formula, symmetry, case, functional, remark, result, measured
Ti3Mo2Pt, P4/mmm, 2 GPa, HISS, without LO-TO splitting, highest optical phonon frequency at Γ 318 1/cm, -
ZnHfO3, Pnma, -, M11, -, calculated E_g (direct) 10.97 eV, -
Ti3Se, R-3c, -, MACE-MPA-0 (machine-learned potential), -, formation energy per atom -0.3 eV/atom, -
KAlSeS, C2, -, DFT (LDA), doubtful: it includes the strain energy of another functional's geometry, formation energy per atom -1.2 eV/atom, -
LaYS3, Cmcm, -, MACE-MPA-0 (machine-learned potential), -, formation energy per atom -2.2 eV/atom, -
Li2InBiTe4, P2/m, -, hybrid DFT (HSE06), doubtful: the gap is so narrow that the bands may be inverted, harmonic mean of the directional hole effective masses 0.311 m_0, -
InGa2P2As, I-4m2, -, BEEF-vdW, -, electron band mass 0.04 m_0, -
ordered Rb0.5K0.5AsF4, C2, -, DFT (r2SCAN), -, static k value 6, -
Au5Ni, P4/mmm, -, DFT (r2SCAN), -, bulk modulus B_0 161 GPa, -
TaPd2Zn, P4/mmm, -, hybrid DFT (HSE06), -, bulk modulus B_0 179 GPa, -
Pb2Fe2OS2F2, I4/mmm, -, hybrid DFT (HSE06), -, volume per atom 17 Å³ per atom, -
CsLi2ScBr6, R-3, -, r2SCAN+D3(BJ), -, lowest zone-center optical phonon frequency (negative if imaginary) 34.41 1/cm; average ε_∞ 2.849; long-wavelength refractive index n_∞ averaged over polarisation directions 1.688; birefringence n_∥ − n_⊥ relative to the optic axis -0.118, -
HfTiAg, P4/nmm, -, DFT (r2SCAN), -, density 9.875 g cm⁻³; ⟨d_NN⟩ 2.890 Å; unit-cell parameter a 3.112 Å; unit-cell edge length c 11.61 Å; average Ag-site bond length (13 nearest neighbors) 3.036 Å, -
MgCd2S2Se, I-4m2, +1.6% biaxial strain parallel to (001), DFT (PBEsol), -, strain energy per atom 1.618 meV/atom; average in-plane stress (tensile positive) 0.675 GPa, -
Ir2CuAl, P4/mmm, -, DFT (PBEsol), -, volume per atom 13 Å³ per atom, -
4H hexagonal Ag, -, uniaxial strain ∥ [11-20]: +1.2%, GFN1-xTB (tight binding), -, volume per atom 19 Å³ per atom, unstrained Ag (P63/mmc): volume 18.04 Å³/atom (diffraction)
CaMnSn, P4/nmm, constrained to the CaRhSn lattice, DFT (r2SCAN), without LO-TO splitting, highest optical phonon frequency at Γ 221 1/cm, -
TiMoCN, P4mm, -, hybrid DFT (HSE06), -, volume per atom 10 Å³ per atom, -
CuSn2, Pnnm, constrained to the AuSn2 lattice, MACE-MPA-0 (machine-learned potential), doubtful: it relaxed to a cell whose proportions differ from the given one's by over 8%; without LO-TO splitting, highest optical phonon frequency at Γ 137 1/cm, -
Mg2CdO3, P-3m1, -, DFT (PBEsol), -, volume per atom 11 Å³ per atom, -
Heusler NbCo2Al, Fm-3m, -, PBEsol+DMFT, -, maximum PM-phase persistent d-shell moment 0.568 μ_B; max. instantaneous d moment 1.709 μ_B; quasiparticle mass enhancement 2.066, -
ScLiZnAl, F-43m, -, hybrid DFT (HSE06), -, calculated bandgap energy 0.0 eV, -
ordered LaLuS2Te0.5Se0.5, C2, -, hybrid DFT (HSE06), -, mean nearest-neighbour (NN) distance of lutetium for a coordination number of 6 2.793 Å; mean nearest-neighbour (NN) distance of lanthanum for a coordination number of 6 2.930 Å, -
Ag3SbO4, P-43n, uniaxial strain ∥ [110]: +2%, PET-OMat-S (machine-learned potential), -, strain energy per atom 0.225 meV/atom; uniaxial stress (tension positive) 0.376 GPa, -
CaNb2Pt2, I4/mmm, -, r2SCAN+SOC, -, DOS near E_F (about ±0.2 eV) 0.855 states/eV per atom, -
ordered In0.8Al0.2Sb0.4P0.6, Cm, -, PET-OMAD-S (machine-learned potential), -, volume per atom 28 Å³ per atom, -
ilmenite-type CaSnO3, -, "(0001) plane strained biaxially by +2%, remaining dimensions unchanged", DFT (PBEsol), -, strain energy per atom 11.57 meV/atom; average in-plane stress (tensile positive) 6.667 GPa, -
MnTe, I-4m2, -, LDA+U, -, volume per atom 31 Å³ per atom, MnTe (P63/mmc): volume 24.89 Å³/atom (diffraction)
BaLa2Ni, R3m, -, BLYP, -, DOS near E_F (about ±0.2 eV) 1.467 states/eV per atom; mean Fermi velocity ⟨v_F⟩ 1.742 10⁵ m/s, -
BaSrLaRuO6, R3, -, hybrid DFT (HSE06), not the ground state, frequency of the highest optical mode at Γ in the computed cell 749.7 1/cm; ΔH_mix relative to Ba2LaRuO6 (R-3) and Sr2LaRuO6 (R-3) 8.121 meV/atom, -
Li2HgSiS3Te, Cm, -, r2SCAN+D3(BJ)-ATM, -, formation energy per atom -0.9 eV/atom, -
Pb3SnS4, Amm2, -, DFT (r2SCAN), -, volume per atom 26 Å³ per atom, -